* Ac2ZnSn (space group Fm-3m): DFT-PBEsol bulk modulus 49 GPa
* hafnium mononitride (space group P6_3/mmc), under biaxial strain of +1% in the (0001) plane, other dimensions fixed: DFT-PBEsol (remark: doubtful) mean Fermi velocity 4.808 10⁵ m/s
* WGeSi (space group I4mm): MACE-MPA-0 (machine-learned potential) energy of formation -0.13 eV/atom
* BiI3 (space group C2/m): DFT (r2SCAN) computed smallest direct gap 2.627 eV; vs experiment: BiI3 (R-3): smallest direct gap 1.96 eV (single crystal, spectroscopic ellipsometry)
* CdZnS2 (space group P6_3mc), P3m1 ordered phase, 50% dissimilar pairs: HSE06@PBE computed band gap 2.35 eV
* Hf3GeO8 (space group P2/m), P = 3 GPa: WC computed smallest direct gap 2.373 eV
* ScTaInC (space group P-6m2): PET-OMat-S (machine-learned potential) (remark: without LO-TO splitting) top optical phonon 593 cm-1
* tungsten monocarbide (space group P6_3mc): vdW-DF2 computed band gap 0.00 eV; vs experiment: WC (P-6m2): band gap 0 eV (a metal, no gap)
* MnCoPdNi (space group Pmmm): DFT-PBEsol lowest optical phonon at the zone centre (negative if imaginary) 156.3 cm⁻¹
* LaH2F (space group P6/mmm), +1.6% uniaxial deformation along [11-20]: DFT-PBEsol (remark: without LO-TO splitting) top optical phonon 1116 cm-1
* Ge3Si3N8 (space group P-6), +2% biaxial strain in the (0001) plane, other dimensions held: HSE06@PBE computed band gap 3.92 eV
* SnGeSe2 (space group Pmc2_1): GW (G0W0@PBE) computed band gap 0.86 eV
* tantalum monosulfide (space group Pnma), constrained to the VS lattice: DFT-PBE mean distance to the nearest neighbour 2.393 Å, mean distance from the Ta site to its 6 nearest neighbours 2.422 Å
* stannite-type copper iron tin selenide: MS2 density of states within about 0.2 eV of the Fermi level 0.133 states/eV per atom, spin polarisation near the Fermi level 19.71 %, largest spin moment on one atom 3.254 μB
* Sr2SnTiO6 (space group P4/mmm): DFT-PBEsol volume 12.6 Å³/atom
* yttrium orthotantalate (space group P-4m2), P = 12 GPa: PW91 computed band gap 2.42 eV; vs experiment: YTaO4 (phase not stated) at ambient pressure: optical gap 5.0 eV (luminescence excitation spectrum)
* RbPbI2Br (space group Pmmm), P = 4 GPa: PBE+D3(BJ) hole mass (harmonic mean over directions) 0.267 m_e
* ZrTaN2 (space group P-3m1), on the lattice of ZrMoN2: LDA (VWN) density of states within about 0.2 eV of the Fermi level 0.393 states/eV per atom, mean Fermi velocity 5.144 10⁵ m/s
* Co2FeCd (space group P4/mmm): MACE-MPA-0 (machine-learned potential) lowest optical phonon at the zone centre (negative if imaginary) 120.2 cm⁻¹
* Ge2Sn3Si3 (space group R3m), at 1 GPa: GFN1-xTB (tight binding) volume 26.1 Å³/atom
* LiInSe2 (space group P-4m2): WC volume 25.7 Å³/atom
* zinc-blende InSb (space group F-43m), +0.8% uniaxial strain along [111]: WC computed band gap 0.00 eV; vs experiment: unstrained InSb (sphalerite, F-43m): band gap 0.18 eV (at Γ)
* BST 50/50 (space group P4/mmm): DFT-PBEsol mean electron mass 0.56 m_e
* Cd2HgSSe2 (space group I-4m2): revPBE+D3(BJ) (remark: without LO-TO splitting) top optical phonon 258 cm-1
* ScAu2 (space group I4/mmm): DFT (r2SCAN) (remark: without LO-TO splitting) top optical phonon 213 cm-1
* WMo3O12 (space group Pm), +1.5% uniaxial deformation along [100]: vdW-DF-cx hole mass (harmonic mean over directions) 1.779 m_e
* Mn2PdPtNi4 (space group Pmm2): DFT (LDA) net moment 1.10 μB/atom
* bismuth manganese trioxide (space group C2/m): r2SCAN+rVV10 largest spin moment on one atom 2.906 μB; vs experiment: BiMnO3 (monoclinic perovskite, C2): ordered moment 3.2 μB (for Mn, 20 K, neutron powder diffraction)
* Lu2GaScO6 (space group P-6m2), constrained to the Lu2GaAlO6 lattice: DFT (LDA) computed band gap 2.78 eV
* Pb2BiPO6 (space group P4/mmm), constrained to the Pb2BiVO6 lattice: DFT-PBEsol density of states at the Fermi level 0.184 states/eV per atom
* LaYSc2O6 (space group P3m1): SevenNet-l3i5 (machine-learned potential) lowest optical phonon at the zone centre (negative if imaginary) 65.32 cm⁻¹
* orthorhombic tridymite (SiO2) (space group C2221): HSE06@PBE computed smallest direct gap 7.355 eV; vs experiment: SiO2 (P42/mnm): optical gap 8.75 eV (single crystal, 290 K, optical absorption threshold)